DFT results

| Crystal | Symmetry | System | Theory | Remark | Result | expt. |
|---|---|---|---|---|---|---|
| Ge5STe4 | Cm | (010)-oriented surface, d_slab = 4.2 Å | PBE | - | E_vac − E_VBM 4.75 eV | - |
| Pd2GeSi | Pmn21 | (100) surface, 3.5 Å film | LDA | - | work function φ 5.14 eV | - |
| hcp Os | - | substitutional cobalt dopant (CoOs), substitution level 1/36 | RPBE | - | density of states N(E) averaged over approximately E_F ± 0.4 eV 0.640 states/eV per atom | - |
| CuO | P42/mmc | (101)-oriented surface, d_slab = 7.7 Å | WC | doubtful: it includes the strain energy of another functional's geometry | specific surface energy 0.80 J/m^2 | - |
| LaH2F | P6/mmm | oxygen substituting for hydrogen (OH), doped with 12.5% oxygen | PBE | doubtful | cell spin magnetic moment 0.125 Bohr magnetons; largest atomic spin magnetic moment 0.048 Bohr magnetons | - |
| HfPtSe2Te2 | P3m1 | Sb substituting for Te (next to 3 Pt), 1 in 8 | r2SCAN+D3(BJ) | - | density of states N(E) averaged over approximately E_F ± 0.4 eV 0.250 states/eV per atom | - |
| Bi2O2Se | I4/mmm | - | PBEsol | - | mean atomic volume 18.2 Å^3/atom | volume = 18.49 Å³/atom (diffraction) |
| Zr3HfN4 | C2/m | - | PBEsol | - | a-axis length 14.01 angstrom; b 3.204 angstrom; cell length c 10.66 angstrom | - |